Computed values

## Sc3MgPt2 (Fd-3m)
r²SCAN results
V/N: 19.1 Å3/atom

## rubidium metaarsenite (Pbcm)
r²SCAN results
V/N: 19.9 Å3/atom
experiment: volume = 19.13 Å³/atom (diffraction)

## LiSc2Os (Fm-3m)
r2SCAN+rVV10 results
V/N: 17.1 Å3/atom

## LuNiGa2 (Cmcm)
r²SCAN results
V/N: 16.2 Å3/atom

## Ti2SiAs3 (P-4m2)
r²SCAN results
V/N: 16.1 Å3/atom

## LiZr4Te8 (C2/m)
r²SCAN results
V/N: 30.5 Å3/atom

## Cs2Cu3NiF10 (C2/m)
r2SCAN+U results
V/N: 15.7 Å3/atom

## CaHf3N4 (P63/mmc)
PBEsol results
V/N: 12.0 Å3/atom